Simulation summary

Formula  Space group  System  Functional  Remark  Result  experiment
SrNiCu2  R3m  -  TASK  -  DOS within ~0.2 eV of EF 0.430 states/eV per atom; Fermi-surface average of vF 5.854 10⁵ m/s  -
D03 Fe3Ge  -  -  LDA  -  DOS within ~0.2 eV of EF 1.029 states/eV per atom; Fermi-surface average of vF 2.010 10⁵ m/s; spin polarisation in the vicinity of the Fermi level 10.68 %; highest spin moment of any atom 2.391 μ_B  Fe3Ge (Pm-3m): ordered moment 2.2 μB (for Fe, by magnetisation measurements)
TiNb2Mn3  P4/mmm  -  r²SCAN+rVV10  -  DOS within ~0.2 eV of EF 0.525 states/eV per atom; spin polarisation in the vicinity of the Fermi level -47.41 %; highest spin moment of any atom 0.521 μ_B  -
Zr5Te  Cmmm  P = 8 GPa  PBEsol  -  DOS within ~0.2 eV of EF 1.146 states/eV per atom  -
HfTaCN  Pmma  -  r²SCAN  -  DOS within ~0.2 eV of EF 0.263 states/eV per atom  -
SrMgZn3  I-4m2  -  BEEF-vdW  -  DOS within ~0.2 eV of EF 0.548 states/eV per atom  -
LiAgCu  P3m1  -  HSEsol+SOC  -  DOS within ~0.2 eV of EF 0.232 states/eV per atom; Fermi-surface average of vF 12.37 10⁵ m/s  -
HgNi  Pm-3m  lattice parameters set to AuNi values  r²SCAN+SOC  -  DOS within ~0.2 eV of EF 0.534 states/eV per atom; highest spin moment of any atom 0.001 μ_B  -
Si4CGe3  Amm2  P = 12 GPa  AM05  -  DOS within ~0.2 eV of EF 0.085 states/eV per atom  -
La2PtAl3  R-3m  P = 0.5 GPa  r²SCAN  -  DOS within ~0.2 eV of EF 0.494 states/eV per atom  -
AuCuAl  Ama2  -  rev-vdW-DF2  -  DOS within ~0.2 eV of EF 0.269 states/eV per atom  -
TiCoSi  P4/nmm  P = 5 GPa  r²SCAN+rVV10  -  DOS within ~0.2 eV of EF 0.725 states/eV per atom  -
Ti7AlN2  Fm-3m  -  MS1  -  DOS within ~0.2 eV of EF 1.012 states/eV per atom  -
Sc2TiGa  P4/mmm  -  r²SCAN+SOC  -  DOS within ~0.2 eV of EF 0.922 states/eV per atom; Fermi-surface average of vF 3.093 10⁵ m/s  -
W2RhNi  Pmm2  -  r²SCAN+rVV10  -  DOS within ~0.2 eV of EF 0.639 states/eV per atom; Fermi-surface average of vF 4.467 10⁵ m/s  -
D1a WNi4  -  -  LDA  -  DOS within ~0.2 eV of EF 0.887 states/eV per atom  -
MgLa3Y2  P4/mmm  -1.5% uniaxial strain along [110]  r²SCAN  doubtful: it relaxed to a cell whose proportions differ from the given one's by over 8%  DOS within ~0.2 eV of EF 1.411 states/eV per atom; energy relative to the unstrained structure 0.485 meV atom⁻¹; σ (uniaxial, tension positive) -0.276 GPa  -
Si3GeSn2  P3m1  (0001) biaxial strain, ε∥ = -2.25%, ε⊥ = 0  vdW-DF3-opt2  -  DOS within ~0.2 eV of EF 0.029 states/eV per atom; energy relative to the unstrained structure 13.51 meV atom⁻¹; mean in-plane stress σ∥ (positive = tensile) -3.828 GPa  -
PdFeOTe  P4/nmm  under uniaxial strain of -1.5% in the [110] direction  PBEsol  -  DOS within ~0.2 eV of EF 0.791 states/eV per atom; spin polarisation in the vicinity of the Fermi level -38.20 %; highest spin moment of any atom 2.697 μ_B; energy relative to the unstrained structure 2.418 meV atom⁻¹; σ (uniaxial, tension positive) -3.515 GPa  -
ScZrZn2  P4/mmm  -  MS1  -  DOS within ~0.2 eV of EF 0.840 states/eV per atom; Fermi-surface average of vF 2.611 10⁵ m/s  -
CuAuAg4  C2/m  -  optB86b-vdW  -  DOS within ~0.2 eV of EF 0.274 states/eV per atom  -
Hf3Sc2Zn  P4/mmm  -  LDA  -  DOS within ~0.2 eV of EF 1.035 states/eV per atom  -
La2AgAuIn2Ga4  C2  biaxially strained by -1.6% in the (001) plane  r²SCAN-L  -  DOS within ~0.2 eV of EF 0.320 states/eV per atom  -
Ti2RuZn  P4/mmm  under uniaxial strain of -2% in the [001] direction  MS1  -  DOS within ~0.2 eV of EF 0.381 states/eV per atom; Fermi-surface average of vF 3.329 10⁵ m/s; energy relative to the unstrained structure 2.683 meV atom⁻¹; σ (uniaxial, tension positive) -3.226 GPa  -